Simulation summary

With r2SCAN, we obtain for ZrCuAl2 [R-3m, rhombohedral] a volume of 16.0 Å³/atom. Calculations on Ag2BiTaO6 [R-3, rhombohedral] with r2SCAN yield a net moment of 0.00 μB/atom. With PBE, we obtain for LaMn2Al2B [P4/mmm, tetragonal] a density of 5.42 g/cm³, an energy above competing phases of 114 meV/atom, a cohesive energy of 4.53 eV/atom and a states at Fermi level of 0.58 per eV per atom. Calculations on Na3ScO2(N3)2 [R-3m, rhombohedral] with HSE06 yield a calculated band gap of 4.91 eV. Calculations on chalcopyrite TlCuSe2 with r2SCAN yield a volume of 25.7 Å³/atom. Measurements on it find a volume of 24.81 Å³/atom (diffraction). With r²SCAN+rVV10, we obtain for PrZrSb [I4/mmm, tetragonal] (remark: 4f moments left out) a largest atomic moment of 0.15 μB, a magnetisation of 0.06 T, a size of the spin polarisation at Fermi level of 20 % and a lead of parallel spins over the best other order of 17.5 meV per magnetic atom. With r²SCAN+rVV10, we obtain for FeAlCl6 [R3, rhombohedral] an energy of formation of -1.50 eV/atom. With r2SCAN, we obtain for ZrIrSn [P-62m] a density of 11.55 g/cm³, an energy above competing phases of 18 meV/atom, a cohesive energy of 6.17 eV/atom and a states at Fermi level of 0.15 per eV per atom. With HSE06, we obtain for CuAl2PN4 [I-4] a calculated band gap of 3.55 eV. With r2SCAN, we obtain for LuAu2Zn [R-3m, rhombohedral] a net moment of 0.00 μB/atom. With r²SCAN+U, we obtain for BaVCl3 [P21/m] a density of 3.77 g/cm³ and an energy above competing phases of 327 meV/atom. With r²SCAN+rVV10, we obtain for β-TcCl3 a density of 3.98 g/cm³, an energy above competing phases of 18 meV/atom and a cohesive energy of 3.61 eV/atom. Calculations on NpNi2 [Fd-3m, cubic] with r2SCAN yield a shear modulus of 51 GPa and a Young's modulus of 135 GPa. Calculations on TiFe [Pm-3m] with r2SCAN yield a density of 6.79 g/cm³, an energy above competing phases of -65 meV/atom, a cohesive energy of 4.90 eV/atom and a states at Fermi level of 0.19 per eV per atom. In the lab, it shows a density of 6.5 g/cm³ (CsCl type). With r²SCAN+U, we obtain for KNiAuF6 [I-4m2, tetragonal] a density of 4.68 g/cm³ and an energy above competing phases of 174 meV/atom. Calculations on Tl3TaS4 [I-43m, cubic] (start: r²SCAN) with G0W0 from r²SCAN yield a least direct gap by G0W0 from r2SCAN of 3.64 eV and an excess of the least direct gap over the band gap by G0W0 from r2SCAN of 0.02 eV. In the lab, it shows a band gap of 2.6 eV. With r2SCAN, we obtain for NaCu2VO4 [I-42m] (no spin) a calculated least direct gap of 1.01 eV. With r2SCAN, we obtain for FeRhSi [Pnma, orthorhombic] a largest atomic moment of 2.98 μB, a magnetisation of 0.00 T, a size of the spin polarisation at Fermi level of 0.0 % and a lead of parallel spins over the best other order of -1 meV per magnetic atom. With r2SCAN, we obtain for ScReZn [P3m1, trigonal] a density of 9.73 g/cm³, a cohesive energy of 4.69 eV/atom and a states at Fermi level of 0.821 per eV per atom. With r2SCAN, we obtain for CeOs5B4 [P2/m] a shear modulus of 150 GPa and a Young's modulus of 384 GPa. Calculations on Eu2PCl [R-3m, rhombohedral] with r²SCAN+rVV10 yield a volume of 26.5 Å³/atom. Calculations on Fr3Ra2SbBr4 [P4/mmm] with r²SCAN+rVV10 yield a net moment of 0.00 μB/atom. With PBE, we obtain for LaAuO3 [Pbcm] an energy of formation of -1.90 eV/atom. Calculations on CsCu2P4 [I4/mmm, tetragonal] with r2SCAN yield a volume of 19.6 Å³/atom. Calculations on Cs2KBi [P6_3/mmc, hexagonal] with r²SCAN+rVV10 yield a bulk modulus of 11 GPa. With r2SCAN, we obtain for Cs4Pb2Sn3 [P21] a density of 4.89 g/cm³, an energy above competing phases of 52 meV/atom and a cohesive energy of 2.36 eV/atom. Calculations on RuMoBr6 [P4_2/m, tetragonal] with r²SCAN+rVV10 yield a density of 5.05 g/cm³, a cohesive energy of 3.27 eV/atom and a states at Fermi level of 0.274 per eV per atom. Calculations on NiMn12Cl20F6 [P-3, trigonal] with r²SCAN+U yield a largest atomic moment of 4.26 μB, a magnetisation of 0.79 T and a lead of parallel spins over the best other order of -9.4 meV per magnetic atom. With PBEsol, we obtain for Fe3W7N12 [C2/m] a density of 12.29 g/cm³ and a states at Fermi level of 0.40 per eV per atom. With PBE, we obtain for SmZn2 [Imma, orthorhombic] a volume of 21.0 Å³/atom. Measurements on it find a volume of 21.01 Å³/atom (diffraction). With r2SCAN, we obtain for KB2PO6 [P21] a volume of 10.5 Å³/atom. With r²SCAN+rVV10, we obtain for AuNbI6 [C2/c, monoclinic] a net moment of 0.00 μB/atom.